Relaxed structures from a DFT study of Mn on Zr's site in Pb2ZrTiO6 (R3m)

They can include metastable forms and reference structures, such as a clean host or a free molecule. Learned potentials proposed many of the starting structures, and made any amorphous part.

A periodic cell (MnO36Pb12Ti6Zr5, charge +3), relaxed in r2SCAN with forces of up to 0.21 eV/Å left:
60
Lattice="5.7339 -6.621 -4.7477 -2.867 8.2762 -4.7477 5.7339 6.621 4.7477" pbc="T T T"
O 1.696 2.633 -7.626
Ti 2.741 1.61 -6.156
O 7.054 5.597 -5.38
O 5.751 -1.656 -5.312
O 4.222 0.757 -5.319
O 3.011 3.334 -5.329
O 1.398 5.804 -5.311
O 4.263 5.928 -5.292
Pb 3.069 -1.616 -4.922
Pb 5.729 3.305 -4.798
Zr 2.83 4.949 -3.898
Zr 8.577 5.055 -3.916
Zr 5.812 0.006 -3.836
O -1.127 8.94 -3.07
O 1.404 9.353 -2.987
O 4.277 -0.958 -2.865
O 2.651 6.781 -2.888
O 4.2 8.969 -2.852
O 7.327 -0.897 -2.838
O 5.612 1.75 -2.811
O 1.35 4.009 -2.849
O 7.12 4.056 -2.84
O 4.396 4.249 -2.819
O 8.482 6.787 -2.847
O 1.593 -0.667 -2.693
Pb 5.774 -3.294 -2.47
Pb 8.668 1.93 -2.513
Pb 5.715 6.4 -2.478
Pb 2.923 1.671 -2.429
Pb 0.015 6.579 -2.414
Ti 2.837 -1.795 -1.627
Ti 0.03 3.276 -1.483
Ti 8.602 -1.516 -1.448
Ti 5.75 3.264 -1.437
Ti 2.962 8.189 -1.424
O 1.322 2.294 -0.57
O 1.341 7.557 -0.592
O 2.949 9.895 -0.557
O 8.811 -0.011 -0.478
O 7.115 2.385 -0.505
O 9.95 2.594 -0.524
O 4.245 2.671 -0.468
O 5.841 4.993 -0.542
O 4.219 7.309 -0.486
O 7.095 7.566 -0.462
O 4.274 12.55 -0.518
O 3.146 0.356 -0.422
Pb 5.687 -0.08 -0.07
Pb 0.018 0.148 -0.08
Pb 2.977 4.814 -0.145
Pb 5.646 9.909 -0.005
Mn 2.927 1.514 0.877
Zr 8.579 1.625 0.903
Zr 5.757 6.545 0.951
O 2.642 3.043 1.532
O 8.45 3.397 1.947
O 4.277 5.432 1.863
O 5.516 8.34 1.9
O 4.32 10.752 1.895
Pb 5.638 3.239 2.271

A periodic cell (MnO36Pb12Ti6Zr5, charge +1, atomic moments summing to 1.9 μB), relaxed in r2SCAN with forces of up to 0.31 eV/Å left:
60
Lattice="5.7339 -6.621 -4.7477 -2.867 8.2762 -4.7477 5.7339 6.621 4.7477" pbc="T T T"
O 4.448 2.491 -7.758
O 1.617 2.512 -7.579
Ti 2.742 1.594 -6.187
O 5.611 -1.638 -5.293
O 4.291 0.861 -5.314
O 2.935 3.316 -5.31
O 7.1 5.744 -5.33
O 4.328 5.756 -5.333
O 1.38 5.903 -5.228
Pb 2.978 -1.647 -4.817
Pb 5.664 3.288 -4.844
Zr 5.812 -0.025 -3.882
Zr 2.791 4.962 -3.935
Zr 8.525 5.052 -3.912
O 1.349 9.068 -3.066
O 7.243 -1.002 -2.86
O 5.66 1.763 -2.854
O 1.29 4.097 -2.855
O 4.36 4.182 -2.854
O 2.95 6.764 -2.889
O 4.155 9.149 -2.859
O 4.156 -0.751 -2.848
O 7.066 4.108 -2.814
O 8.67 6.768 -2.839
Pb 6.052 -3.5 -2.576
Pb 2.974 1.578 -2.458
Pb 8.709 1.918 -2.484
Pb 5.553 6.389 -2.497
Pb -0.1 6.79 -2.467
Ti 2.91 -1.698 -1.542
Ti 0.038 3.336 -1.494
Ti 5.747 3.254 -1.479
Ti 2.927 8.238 -1.459
Ti 8.598 -1.517 -1.445
O 1.395 7.499 -0.596
O 2.85 9.931 -0.576
O 8.53 0 -0.467
O 2.775 0.164 -0.519
O 4.241 2.442 -0.535
O 1.357 2.482 -0.523
O 7.123 2.502 -0.505
O 9.955 2.542 -0.545
O 5.608 4.961 -0.548
O 7.157 7.443 -0.474
O 4.269 7.472 -0.511
O 4.289 12.445 -0.543
Pb 5.797 0.029 -0.079
Pb 0.244 0.121 -0.101
Pb 2.971 4.757 -0.096
Pb 5.626 9.954 -0.016
Mn 2.972 1.554 0.783
Zr 8.664 1.658 0.929
Zr 5.708 6.583 0.923
O 2.812 3.1 1.615
O 4.269 10.655 1.848
O 8.579 3.45 1.931
O 4.18 5.605 1.884
O 5.595 8.357 1.915
O 7.192 5.756 1.952
Pb 5.773 3.317 2.296

A periodic cell (MnO36Pb12Ti6Zr5, charge +1, atomic moments summing to 3.8 μB), relaxed in r2SCAN with forces of up to 0.21 eV/Å left:
60
Lattice="5.7339 -6.621 -4.7477 -2.867 8.2762 -4.7477 5.7339 6.621 4.7477" pbc="T T T"
O 4.403 2.534 -7.777
Ti 2.745 1.587 -6.194
O 4.307 0.859 -5.34
O 2.911 3.31 -5.304
O 4.357 5.715 -5.322
O 7.124 5.733 -5.316
O 5.631 -1.727 -5.205
O 1.467 5.926 -5.25
Pb 3.044 -1.669 -4.788
Pb 5.655 3.355 -4.833
Zr 5.847 0.003 -3.906
Zr 2.779 4.949 -3.901
Zr 8.576 5.037 -3.914
O 1.363 9.137 -3.046
O 4.199 -0.689 -2.862
O 5.678 1.78 -2.859
O 4.384 4.196 -2.861
O 2.948 6.757 -2.881
O 8.666 6.779 -2.865
O 2.981 -3.156 -2.84
O 7.262 -0.967 -2.846
O 1.286 4.087 -2.832
O 7.065 4.138 -2.816
O 4.159 9.146 -2.813
O 7.332 9.115 -2.836
Pb -0.074 6.983 -2.559
Pb 6.018 -3.472 -2.523
Pb 3.009 1.457 -2.476
Pb 8.755 1.883 -2.458
Pb 5.565 6.394 -2.5
Ti 2.853 -1.744 -1.504
Ti 0.063 3.328 -1.464
Ti 5.778 3.266 -1.5
Ti 2.947 8.231 -1.453
Ti 8.59 -1.531 -1.44
O 1.412 7.465 -0.618
O 2.822 9.918 -0.552
O 8.58 -0.021 -0.451
O 2.859 0.095 -0.523
O 1.441 2.461 -0.477
O 4.252 2.454 -0.539
O 7.163 2.519 -0.515
O 10.026 2.45 -0.538
O 5.606 4.955 -0.539
O 7.175 7.429 -0.475
O 4.289 7.482 -0.487
O 4.388 12.409 -0.456
Pb 5.597 -0.013 -0.058
Pb 0.118 0.13 -0.064
Pb 2.955 4.795 -0.051
Pb 5.637 9.897 0.009
Mn 2.873 1.641 0.684
Zr 8.606 1.654 0.942
Zr 5.751 6.536 0.939
O 2.91 3.203 1.699
O 4.2 5.636 1.904
O 5.648 8.324 1.919
O 4.267 10.601 1.896
O 7.277 5.781 1.962
Pb 5.396 3.088 2.208

A periodic cell (MnO36Pb12Ti6Zr5, charge -1, atomic moments summing to 3.9 μB), relaxed in r2SCAN with forces of up to 0.19 eV/Å left:
60
Lattice="5.7339 -6.621 -4.7477 -2.867 8.2762 -4.7477 5.7339 6.621 4.7477" pbc="T T T"
O 4.111 2.354 -7.591
Ti 2.905 1.683 -6.238
O 4.254 0.786 -5.28
O 2.785 3.316 -5.276
O 4.316 5.729 -5.326
O 7.11 5.711 -5.317
O 1.468 5.869 -5.283
O 5.716 -1.726 -5.234
Pb 5.726 -6.488 -4.774
Pb 2.941 -1.577 -4.773
Pb 0.155 3.212 -4.769
Pb 5.81 3.387 -4.822
Zr 5.801 0.018 -3.89
Zr 2.891 4.997 -3.855
Zr 8.681 4.987 -3.95
O 1.32 9.119 -2.967
O 7.246 -0.985 -2.858
O 5.748 1.747 -2.867
O 7.135 4.045 -2.924
O 4.418 4.14 -2.869
O 2.747 6.773 -2.866
O 4.121 9.102 -2.852
O 4.235 -0.783 -2.839
O 1.355 4.071 -2.837
O 8.434 6.654 -2.824
O 7.144 9.011 -2.838
Pb 5.901 -3.307 -2.471
Pb 8.671 1.882 -2.469
Pb 5.972 6.641 -2.477
Pb 0.085 6.943 -2.54
Pb 2.951 1.566 -2.409
Ti 2.859 -1.714 -1.503
Ti 8.589 -1.567 -1.467
Ti 0.035 3.328 -1.481
Ti 5.775 3.342 -1.532
Ti 2.962 8.227 -1.474
O 4.385 2.536 -0.588
O 7.236 2.521 -0.585
O 5.811 4.992 -0.577
O 1.396 7.479 -0.594
O 2.785 9.919 -0.584
O 8.621 -0.041 -0.495
O 2.917 0.07 -0.503
O 1.449 2.444 -0.495
O 10.077 2.404 -0.527
O 4.277 7.476 -0.487
O 7.123 7.48 -0.522
O 4.381 12.476 -0.443
Pb 5.5 0.069 -0.09
Pb 2.872 4.748 -0.036
Mn 2.768 1.614 0.761
Zr 8.536 1.695 0.904
Zr 5.744 6.55 0.91
O 2.848 3.224 1.77
O 8.659 3.443 1.916
O 4.218 5.612 1.887
O 7.303 5.801 1.926
O 5.736 8.328 1.9
O 4.311 10.595 1.93
Pb 5.329 3.08 2.154

A periodic cell (MnO36Pb12Ti6Zr5, charge -3), relaxed in r2SCAN with forces of up to 0.23 eV/Å left:
60
Lattice="5.7339 -6.621 -4.7477 -2.867 8.2762 -4.7477 5.7339 6.621 4.7477" pbc="T T T"
O 4.297 2.457 -7.643
Ti 2.818 1.624 -6.21
O 4.342 0.841 -5.324
O 2.948 3.289 -5.276
O 4.356 5.703 -5.276
O 7.164 5.73 -5.3
O 5.659 -1.736 -5.193
O 1.412 5.827 -5.22
Pb 5.686 3.385 -4.776
Pb 2.922 -1.664 -4.729
Zr 5.777 -0.022 -3.919
Zr 2.774 4.954 -3.925
Zr 8.589 5.026 -3.876
O 4.158 -0.766 -2.855
O 7.138 4.027 -2.867
O 4.395 4.138 -2.853
O 3 6.7 -2.862
O 4.218 9.095 -2.875
O 7.228 -0.918 -2.823
O 5.665 1.723 -2.841
O 1.369 4.064 -2.796
O 8.697 6.733 -2.837
O 1.489 9.029 -2.839
O 7.29 9.049 -2.822
Pb 6.176 -3.528 -2.599
Pb -0.087 7.076 -2.613
Pb 8.634 1.839 -2.45
Pb 5.455 6.547 -2.477
Pb 2.919 1.559 -2.368
Ti 2.779 8.313 -1.57
Ti 2.898 -1.653 -1.501
Ti 8.591 -1.63 -1.499
Ti 0.079 3.323 -1.492
Ti 5.698 3.269 -1.509
O 10.024 2.416 -0.577
O 7.199 2.454 -0.566
O 5.698 4.982 -0.56
O 4.375 7.524 -0.565
O 2.913 9.935 -0.557
O 4.296 12.362 -0.554
O 8.58 -0.064 -0.496
O 2.855 -0.041 -0.488
O 1.42 2.466 -0.472
O 4.354 2.477 -0.481
O 7.251 7.438 -0.464
O 1.448 7.452 -0.525
Pb 5.547 9.867 -0.053
Pb 0.185 0.149 -0.032
Pb 5.673 0.128 -0.036
Pb 2.906 4.719 0.02
Mn 2.938 1.636 0.678
Zr 8.65 1.641 0.883
Zr 5.713 6.603 0.866
O 2.841 3.333 1.88
O 8.625 3.41 1.862
O 4.229 5.674 1.904
O 7.21 5.723 1.909
O 5.747 8.336 1.909
O 4.328 10.602 1.864
Pb 5.64 3.31 2.304

A periodic cell (MnO36Pb12Ti6Zr5, charge -3, atomic moments summing to 2.1 μB), relaxed in r2SCAN with forces of up to 0.16 eV/Å left:
60
Lattice="5.7339 -6.621 -4.7477 -2.867 8.2762 -4.7477 5.7339 6.621 4.7477" pbc="T T T"
O 4.378 2.494 -7.692
O 1.625 2.527 -7.607
Ti 2.786 1.617 -6.243
O 4.343 0.851 -5.329
O 2.946 3.314 -5.302
O 4.35 5.684 -5.303
O 7.141 5.667 -5.336
O 5.64 -1.696 -5.23
O 1.444 5.858 -5.235
Pb 2.919 -1.64 -4.751
Pb 5.658 3.394 -4.783
Zr 5.769 -0.004 -3.909
Zr 2.785 4.947 -3.935
Zr 8.576 5.068 -3.918
O 4.162 -0.742 -2.862
O 1.286 4.106 -2.86
O 3.017 6.691 -2.873
O 8.667 6.757 -2.85
O 7.229 -0.962 -2.849
O 5.691 1.733 -2.832
O 7.142 4.041 -2.836
O 4.374 4.137 -2.846
O 1.584 8.997 -2.83
O 4.302 9.039 -2.79
Pb 6.067 -3.486 -2.54
Pb 8.594 1.929 -2.476
Pb 5.483 6.525 -2.474
Pb -0.053 6.996 -2.539
Pb 2.886 1.519 -2.402
Ti 2.889 -1.692 -1.524
Ti 8.59 -1.576 -1.493
Ti 5.71 3.282 -1.518
Ti -0.01 3.372 -1.539
Ti 2.862 8.28 -1.51
O 1.292 2.441 -0.594
O 9.959 2.489 -0.597
O 4.321 7.394 -0.551
O 8.594 -0.068 -0.465
O 2.85 0.095 -0.472
O 7.148 2.393 -0.498
O 5.701 4.959 -0.532
O 1.456 7.4 -0.536
O 7.196 7.46 -0.496
O 2.918 9.904 -0.525
O 4.338 12.394 -0.483
O 4.256 2.447 -0.447
Pb 0.229 0.203 -0.086
Pb 5.708 0.076 -0.024
Pb 2.895 4.819 -0.023
Pb 5.584 9.938 -0.049
Mn 2.938 1.643 0.75
Zr 8.63 1.666 0.886
Zr 5.704 6.596 0.88
O 2.872 3.253 1.781
O 5.64 8.363 1.848
O 8.625 3.448 1.866
O 4.228 5.622 1.889
O 7.246 5.839 1.938
O 4.286 10.635 1.864
Pb 5.472 3.185 2.23

A periodic cell (MnO36Pb12Ti6Zr5, charge -3, atomic moments summing to 3.9 μB), relaxed in r2SCAN with forces of up to 0.19 eV/Å left:
60
Lattice="5.7339 -6.621 -4.7477 -2.867 8.2762 -4.7477 5.7339 6.621 4.7477" pbc="T T T"
O 4.241 2.451 -7.609
Ti 2.819 1.619 -6.258
O 4.378 0.885 -5.304
O 2.944 3.339 -5.301
O 4.335 5.784 -5.259
O 7.178 5.784 -5.315
O 5.709 -1.685 -5.232
O 1.417 5.859 -5.229
Pb 5.665 3.305 -4.795
Zr 5.709 -0.022 -3.9
Zr 2.795 4.93 -3.921
Zr 8.578 5.01 -3.882
O 4.138 -0.808 -2.862
O 5.76 1.766 -2.879
O 4.407 4.142 -2.884
O 7.092 4.115 -2.864
O 3.021 6.682 -2.86
O 4.217 9.095 -2.868
O 7.222 -0.834 -2.829
O 1.359 4.051 -2.833
O 8.696 6.72 -2.84
O 1.53 8.902 -2.843
O 7.278 9.096 -2.815
Pb 6.061 -3.523 -2.536
Pb 5.531 6.494 -2.49
Pb -0.071 6.97 -2.523
Pb 8.577 1.62 -2.422
Pb 2.825 1.647 -2.306
Ti 2.919 -1.692 -1.525
Ti 8.61 -1.668 -1.508
Ti 5.728 3.276 -1.523
Ti -0.038 3.361 -1.528
Ti 2.836 8.282 -1.511
O 2.744 -0.037 -0.581
O 8.563 0.027 -0.559
O 1.333 2.437 -0.562
O 4.299 2.478 -0.593
O 9.981 2.507 -0.567
O 5.7 4.98 -0.583
O 4.358 7.489 -0.577
O 4.306 12.348 -0.579
O 7.157 2.495 -0.538
O 1.478 7.417 -0.521
O 7.224 7.424 -0.479
O 2.911 9.928 -0.547
Pb 0.275 0.161 -0.082
Pb 5.713 0.033 -0.002
Pb 2.818 4.857 0.004
Pb 8.573 4.928 -0.035
Pb 5.609 9.877 -0.044
Zr 5.711 6.607 0.841
Zr 8.658 1.616 0.869
Mn 2.987 1.693 0.884
O 8.563 3.406 1.858
O 2.747 3.456 1.897
O 4.177 5.744 1.86
O 7.158 5.657 1.882
O 5.682 8.345 1.877
O 4.368 10.685 1.854
Pb 5.829 3.351 2.313

A periodic cell (MnO36Pb12Ti6Zr5, charge -2, atomic moments summing to 4.8 μB), relaxed in r2SCAN with forces of up to 0.19 eV/Å left:
60
Lattice="5.7339 -6.621 -4.7477 -2.867 8.2762 -4.7477 5.7339 6.621 4.7477" pbc="T T T"
O 4.166 2.298 -7.576
Ti 2.911 1.686 -6.247
O 5.712 -1.692 -5.272
O 4.256 0.792 -5.266
O 2.783 3.304 -5.283
O 1.466 5.793 -5.327
O 4.313 5.753 -5.291
O 7.137 5.752 -5.292
Pb 5.712 -6.48 -4.778
Pb 2.945 -1.626 -4.78
Pb 0.114 3.228 -4.801
Pb 5.785 3.38 -4.796
Zr 5.785 0.027 -3.895
Zr 2.88 4.987 -3.863
Zr 8.658 4.982 -3.92
O 4.306 -0.929 -2.873
O 7.243 -0.939 -2.862
O 5.738 1.746 -2.859
O 1.329 4.076 -2.88
O 4.372 4.084 -2.855
O 7.077 4.084 -2.923
O 2.76 6.724 -2.857
O 7.198 9.024 -2.875
O 1.486 9.063 -2.858
O 8.453 6.658 -2.817
O 4.195 9.061 -2.825
Pb 5.663 -3.186 -2.461
Pb 8.731 1.755 -2.461
Pb 5.93 6.648 -2.468
Pb 0.084 6.941 -2.527
Pb 2.889 1.652 -2.319
Ti 2.816 -1.689 -1.505
Ti 8.579 -1.646 -1.489
Ti 5.768 3.321 -1.52
Ti 0.031 3.358 -1.508
Ti 2.92 8.253 -1.5
O 2.981 -0.038 -0.583
O 1.425 2.477 -0.589
O 4.388 2.493 -0.555
O 7.227 2.517 -0.589
O 5.774 4.973 -0.575
O 1.404 7.463 -0.572
O 7.111 7.482 -0.561
O 2.791 9.916 -0.563
O 8.651 -0.013 -0.546
O 10.08 2.411 -0.549
O 4.282 7.453 -0.52
O 4.36 12.431 -0.473
Pb 5.453 0.091 -0.064
Pb 2.887 4.825 0.016
Zr 8.534 1.646 0.866
Mn 2.733 1.669 0.894
Zr 5.757 6.573 0.875
O 2.976 3.43 1.898
O 8.698 3.401 1.866
O 4.237 5.744 1.895
O 7.325 5.77 1.886
O 5.73 8.339 1.868
O 4.302 10.599 1.911
Pb 5.355 3.103 2.185

A periodic cell (MnO36Pb12Ti6Zr5, atomic moments summing to 2.9 μB), relaxed in r2SCAN with forces of up to 0.28 eV/Å left:
60
Lattice="5.7339 -6.621 -4.7477 -2.867 8.2762 -4.7477 5.7339 6.621 4.7477" pbc="T T T"
O 4.405 2.517 -7.779
Ti 2.746 1.6 -6.197
O 4.307 0.863 -5.342
O 2.933 3.311 -5.309
O 4.343 5.734 -5.316
O 7.116 5.73 -5.316
O 1.412 5.877 -5.25
O 5.653 -1.714 -5.224
Pb 2.99 -1.665 -4.778
Pb 5.654 3.349 -4.846
Zr 5.806 -0.003 -3.907
Zr 2.775 4.958 -3.926
Zr 8.563 5.05 -3.901
O 1.363 9.115 -3.045
O 7.243 -0.963 -2.85
O 4.177 -0.727 -2.872
O 5.653 1.774 -2.857
O 4.381 4.202 -2.868
O 2.936 6.752 -2.886
O 8.659 6.784 -2.863
O 1.298 4.068 -2.843
O 7.074 4.117 -2.815
O 4.157 9.135 -2.842
O 7.328 9.119 -2.833
Pb 6.051 -3.458 -2.558
Pb -0.053 6.99 -2.564
Pb 2.979 1.507 -2.486
Pb 8.742 1.87 -2.466
Pb 5.534 6.403 -2.514
Ti 2.86 -1.712 -1.507
Ti 8.588 -1.536 -1.451
Ti 0.051 3.346 -1.484
Ti 5.76 3.267 -1.505
Ti 2.922 8.245 -1.467
O 5.621 4.961 -0.555
O 1.403 7.493 -0.606
O 2.842 9.928 -0.562
O 8.574 -0.02 -0.469
O 2.831 0.077 -0.535
O 1.417 2.456 -0.488
O 4.238 2.453 -0.535
O 7.132 2.498 -0.52
O 10.001 2.476 -0.548
O 7.174 7.445 -0.472
O 4.277 7.48 -0.516
O 4.337 12.413 -0.5
Pb 5.651 0.049 -0.063
Pb 0.15 0.124 -0.092
Pb 2.931 4.78 -0.062
Pb 5.632 9.938 -0.008
Mn 2.888 1.641 0.703
Zr 8.627 1.663 0.935
Zr 5.729 6.555 0.919
O 2.869 3.197 1.709
O 8.642 3.456 1.896
O 4.191 5.639 1.899
O 7.238 5.771 1.938
O 5.62 8.334 1.909
O 4.277 10.622 1.881
Pb 5.495 3.173 2.239

A periodic cell (MnO36Pb12Ti6Zr5, charge +2, atomic moments summing to 1 μB), relaxed in r2SCAN:
60
Lattice="5.7339 -6.621 -4.7477 -2.867 8.2762 -4.7477 5.7339 6.621 4.7477" pbc="T T T"
O 4.535 2.559 -7.803
O 2.959 0.151 -7.568
O 1.641 2.525 -7.578
Ti 2.713 1.587 -6.189
O 5.539 -1.594 -5.323
O 4.309 0.931 -5.328
O 2.982 3.332 -5.332
O 7.091 5.735 -5.333
O 4.297 5.829 -5.319
O 1.384 5.902 -5.234
Pb 3.04 -1.701 -4.9
Pb 5.544 3.212 -4.884
Zr 5.813 -0.017 -3.886
Zr 2.781 4.936 -3.936
Zr 8.505 5.063 -3.924
O 1.44 9.155 -3.016
O 7.216 -0.993 -2.852
O 1.261 4.127 -2.851
O 2.935 6.755 -2.887
O 4.145 -0.765 -2.849
O 5.607 1.754 -2.82
O 4.343 4.177 -2.835
O 4.201 9.096 -2.845
O 7.092 4.101 -2.739
Pb 6.073 -3.469 -2.612
Pb 8.727 1.872 -2.518
Pb 5.483 6.408 -2.512
Pb -0.131 6.631 -2.474
Pb 3.022 1.552 -2.449
Ti 2.921 -1.739 -1.588
Ti 8.621 -1.531 -1.464
Ti 0.012 3.322 -1.54
Ti 5.821 3.295 -1.523
Ti 2.934 8.223 -1.446
O 9.867 2.612 -0.557
O 1.388 7.517 -0.591
O 2.894 9.933 -0.578
O 8.546 0.01 -0.493
O 1.248 2.51 -0.522
O 4.119 2.457 -0.453
O 7.056 2.475 -0.464
O 5.591 4.947 -0.521
O 4.27 7.447 -0.504
O 7.146 7.464 -0.453
O 4.287 12.461 -0.524
O 2.844 0.229 -0.442
Pb 0.337 0.114 -0.155
Pb 5.904 -0.09 -0.14
Pb 3.01 4.714 -0.129
Pb 5.549 9.954 -0.051
Mn 3.098 1.544 0.845
Zr 8.672 1.624 0.92
Zr 5.73 6.574 0.93
O 2.827 3.106 1.651
O 4.254 10.691 1.827
O 8.55 3.437 1.939
O 4.172 5.614 1.883
O 5.528 8.356 1.928
O 7.17 5.826 2.069
Pb 5.817 3.318 2.274

A periodic cell (MnO36Pb12Ti6Zr5, charge +3), relaxed in r2SCAN with forces of up to 0.18 eV/Å left:
60
Lattice="5.7339 -6.621 -4.7477 -2.867 8.2762 -4.7477 5.7339 6.621 4.7477" pbc="T T T"
O 1.73 2.575 -7.609
O 2.958 0.156 -7.542
Ti 2.73 1.598 -6.179
O 5.59 -1.6 -5.301
O 4.317 0.921 -5.316
O 3.039 3.345 -5.336
O 7.113 5.696 -5.321
O 1.441 5.853 -5.271
O 4.319 5.856 -5.306
Pb 3.103 -1.7 -4.927
Pb 5.559 3.245 -4.879
Zr 5.84 0.002 -3.868
Zr 2.804 4.934 -3.893
Zr 8.562 5.081 -3.91
O -1.042 9.063 -3.069
O 1.539 9.28 -3.021
O 7.274 -0.991 -2.865
O 2.901 6.759 -2.878
O 4.196 -0.786 -2.841
O 5.605 1.754 -2.781
O 1.31 4.085 -2.822
O 4.389 4.188 -2.827
O 4.275 9.034 -2.808
O 7.151 4.084 -2.715
O 1.495 -0.739 -2.634
Pb 5.978 -3.367 -2.523
Pb 8.773 1.876 -2.531
Pb 5.511 6.44 -2.49
Pb 3.035 1.53 -2.438
Pb -0.097 6.65 -2.441
Ti 2.942 -1.753 -1.588
Ti 0.041 3.317 -1.511
Ti 5.891 3.317 -1.542
Ti 8.655 -1.53 -1.435
Ti 2.965 8.226 -1.422
O 1.379 7.546 -0.601
O 2.957 9.922 -0.554
O 8.63 0.012 -0.487
O 1.237 2.438 -0.494
O 9.874 2.632 -0.55
O 5.626 4.935 -0.502
O 4.248 7.381 -0.467
O 7.136 7.506 -0.45
O 4.331 12.471 -0.506
O 2.98 0.255 -0.42
O 7.049 2.442 -0.427
O 4.045 2.499 -0.4
Pb 5.909 -0.09 -0.114
Pb 0.334 0.158 -0.145
Pb 3.045 4.776 -0.078
Pb 5.581 9.958 -0.032
Mn 3.139 1.58 0.863
Zr 8.687 1.627 0.919
Zr 5.776 6.566 0.943
O 2.772 3.063 1.671
O 8.562 3.439 1.946
O 4.229 5.536 1.883
O 5.525 8.337 1.945
O 4.295 10.703 1.851
Pb 5.841 3.32 2.297

A periodic cell (MnO36Pb12Ti6Zr5, charge +2, atomic moments summing to 1 μB), relaxed in r2SCAN with forces of up to 0.15 eV/Å left:
60
Lattice="5.7339 -6.621 -4.7477 -2.867 8.2762 -4.7477 5.7339 6.621 4.7477" pbc="T T T"
O 4.457 2.423 -7.836
O 1.618 2.561 -7.602
Ti 2.757 1.607 -6.164
O 7.124 5.712 -5.351
O 5.757 -1.647 -5.312
O 4.282 0.825 -5.336
O 2.9 3.323 -5.314
O 4.347 5.786 -5.295
O 1.491 5.877 -5.307
Pb 2.969 -1.622 -4.781
Pb 5.746 3.32 -4.813
Zr 5.815 0.015 -3.852
Zr 2.868 4.971 -3.878
Zr 8.612 5.029 -3.93
O 1.326 9.167 -3.037
O 7.305 -0.958 -2.854
O 4.276 -0.833 -2.857
O 1.332 4.084 -2.857
O 2.784 6.768 -2.852
O 8.531 6.791 -2.874
O 1.584 -0.798 -2.785
O 5.752 1.781 -2.846
O 4.406 4.188 -2.82
O 7.1 4.154 -2.837
O 4.145 9.111 -2.79
Pb 8.682 1.937 -2.453
Pb 5.768 6.374 -2.479
Pb 2.501 11.35 -2.54
Pb 5.666 -3.287 -2.44
Pb 2.902 1.594 -2.425
Pb 0.036 6.679 -2.41
Ti 2.82 -1.695 -1.516
Ti 0.049 3.291 -1.455
Ti 5.742 3.267 -1.469
Ti 8.567 -1.519 -1.422
Ti 2.971 8.192 -1.439
O 1.385 7.508 -0.595
O 2.806 9.925 -0.557
O 3.01 0.166 -0.528
O 1.46 2.417 -0.515
O 4.322 2.507 -0.535
O 7.21 2.518 -0.517
O 10.051 2.516 -0.503
O 5.754 4.983 -0.536
O 4.265 7.423 -0.451
O 7.15 7.473 -0.472
O 8.711 0 -0.447
O 4.384 12.499 -0.436
Pb 5.509 -0.017 -0.101
Pb 2.891 4.78 -0.078
Pb 11.37 0.112 -0.046
Pb 5.721 9.904 0.036
Mn 2.799 1.551 0.783
Zr 8.533 1.665 0.955
Zr 5.717 6.538 0.955
O 2.92 3.097 1.616
O 4.237 5.535 1.899
O 5.674 8.334 1.938
O 4.311 10.662 1.907
O 8.656 3.444 1.959

A periodic cell (MnO36Pb12Ti6Zr5, charge +1, atomic moments summing to 2 μB), relaxed in r2SCAN with forces of up to 0.12 eV/Å left:
60
Lattice="5.7339 -6.621 -4.7477 -2.867 8.2762 -4.7477 5.7339 6.621 4.7477" pbc="T T T"
O 4.192 2.472 -7.662
Ti 2.936 1.683 -6.268
Pb 6.01 3.471 -5.45
O 4.238 0.78 -5.268
O 4.317 5.701 -5.322
O 7.061 5.694 -5.294
O 5.634 -1.724 -5.197
O 2.774 3.257 -5.222
O 1.336 5.746 -5.209
Pb 3.159 -1.536 -4.97
Pb 0.273 3.49 -5.001
Zr 8.683 5.002 -3.978
Zr 5.861 0.063 -3.908
Zr 2.992 5.025 -3.913
O 8.482 6.707 -2.869
O 1.163 9.083 -2.921
O 7.181 -0.999 -2.802
O 4.181 -0.843 -2.839
O 1.329 4.08 -2.829
O 7.106 4.122 -2.765
O 2.718 6.75 -2.842
O 4.113 9.091 -2.846
Pb 6.045 -3.219 -2.663
O 5.587 1.666 -2.666
O 4.245 4.029 -2.665
Pb 0.254 6.813 -2.654
O 7.094 9.016 -2.735
Pb 8.93 1.831 -2.609
Pb 6.05 6.821 -2.646
Pb 3.105 1.759 -2.533
Ti 5.878 3.392 -1.672
Ti 0.096 3.361 -1.556
Ti 2.967 -1.6 -1.546
Ti 8.633 -1.52 -1.491
Ti 3.017 8.236 -1.486
O 1.386 7.487 -0.574
O 9.966 2.496 -0.539
O 7.185 7.382 -0.549
O 4.274 7.455 -0.482
O 2.734 9.884 -0.53
O 4.286 12.407 -0.542
O 8.553 -0.059 -0.441
O 2.73 -0.013 -0.437
O 4.044 2.338 -0.376
O 1.343 2.396 -0.447
O 6.996 2.42 -0.436
O 5.595 4.832 -0.401
Pb 0.265 0.117 -0.234
Pb 5.688 0.368 -0.113
Pb 3.156 4.715 -0.124
Mn 2.779 1.61 0.763
Zr 8.641 1.727 0.833
Zr 5.818 6.619 0.83
O 2.693 3.134 1.812
O 4.183 5.671 1.901
O 8.498 3.392 1.969
O 7.152 5.702 2.005
O 5.613 8.288 1.991
O 4.286 10.644 1.952
Pb 5.984 3.482 2.103
